Within DFT (PBEsol), tetragonal CdHgOTe [P4̄] (-1.5% isotropic strain within the (001) plane) is found to have a volume of 24 A^3/atom.
Within DFT-LDA, orthorhombic PbS [Cmcm] (pressure: 8 GPa) is found to have a median optical excitation energy of 2.830 eV.
monoclinic MoPt₂S₆ [C2/m] was studied in MS-PBEl (remark: doubtful: it includes the strain energy of another functional's geometry), where its formation enthalpy equals -0.3 eV/atom.
Within DFT (PBEsol), Chevrel-phase Mo₃Te₄ is found to have an elastic stiffness c44 of 32.61 GPa, a Poisson's ratio (Voigt–Reuss–Hill average) of 0.326, an aggregate compressional wave velocity VP of 2.926 km/s, a vt (polycrystal) of 1.487 km/s and an elastic-constant Debye temperature TD of 170.4 K.
Experiment gives C17H22B10 (P-1) at ambient pressure a volume of 9.63 Å³/atom (293 K, diffraction). Within r2SCAN+D3(BJ), triclinic C₁₇H₂₂B₁₀ [P1̄] (pressure: 4 GPa) is found to have a volume of 8 A^3/atom.
Within r2SCAN meta-GGA, orthorhombic ordered Mg₀.₅Zn₀.₅LaGe [Immm] is found to have a formation enthalpy of -0.7 eV/atom.
Within r2SCAN meta-GGA, tetragonal ordered Sn₀.₁₂₅Ge₀.₈₇₅ [P4̄m2] is found to have a formation enthalpy of 0.0 eV/atom.
Within r2SCAN meta-GGA, CrB-type ScSi (+1% isotropic strain within the (100) plane) is found to have a maximum distance from Sc to its first-shell neighbors of 2.962 Å and an out-of-plane strain ε⊥ for the (100) orientation of -0.664 %.
CsSnBiBr6 [P312] was studied in r2SCANh, where its calculated bandgap equals 3.4 eV.
Experimentally, Sr2YTaO6 (P21/c) has a volume of 14.04 Å³/atom (293 K, diffraction). Within PET-OMat-S (machine-learned potential), Sr2YTaO6 [P21/c] is found to have a volume of 14 A^3/atom.
Experimentally, NiY (Pnma) has a volume of 20.34 Å³/atom (diffraction). Within DFT (PBEsol), hexagonal NiY [P6₃/mmc] is found to have a volume of 20 A^3/atom.
trigonal Co₃Fe₂Ge [P3̄m1] was studied in MACE-MPA-0 (machine-learned potential), where its volume equals 12 A^3/atom.
Within r2SCAN meta-GGA, orthorhombic Nb₁₁Ru [Immm] (+3% strain applied along the [010] axis) is found to have a maximum distance from Nb to its first-shell neighbors of 3.485 Å and a mean ε_trans of -0.873 %.
NaLi2AcP2 [P-3m1] was studied in DFT (PBEsol), where its formation enthalpy equals -0.9 eV/atom.
rhombohedral Ga₄N₇Y₃ [R3m] was studied in PET-OMAD-S (machine-learned potential), where its volume equals 14 A^3/atom.
orthorhombic Au₃Fe₂Ir₂Pt [Pmmm] (-1.6% isotropic strain within the (010) plane) was studied in DFT (PBEsol), where its calculated bandgap equals 0.0 eV.